Heusler UNi₂Sn was studied in DFT-r2SCAN, where its volume equals 17.1 Å^3/atom. When it is measured, the volume is 17.05 Å³/atom (diffraction).

The (201) surface of Gd8CoAl7O24 [P-1] was studied in DFT-r2SCAN, where its surface formation energy equals 1.59 J m-2.

Ta3Cr3N [Fd-3m] was studied in r2SCAN+rVV10, where its calculated electronic band gap equals 0.00 eV.

Within r2SCAN+rVV10, Cs₂CrH₅ [No. 123] is found to have a maximum local moment m_max of 2.22 μ_B, a saturation magnetic polarisation Js of 0.00 T and a lowest energy among non-FM spin configurations, referenced to FM of -46 meV per magnetic atom.

Cd(C4H4N2)(SCN)2 [C2/m] was studied in G0W0@r2SCAN, where its one-shot GW band gap equals 4.66 eV.

The (021) surface of MgZr8 [Cmcm] was studied in DFT-PBEsol (remark: perhaps lowered by a distortion), where its surface formation energy equals 1.75 J m-2.

Within r2SCAN+rVV10, BaRuP [No. 129] is found to have a volume of 26.9 Å^3/atom.

Within DFT-r2SCAN, Cu₂₄Ti₃Mo₄TcSe₃₂ [No. 121] is found to have a B0 of 38 GPa.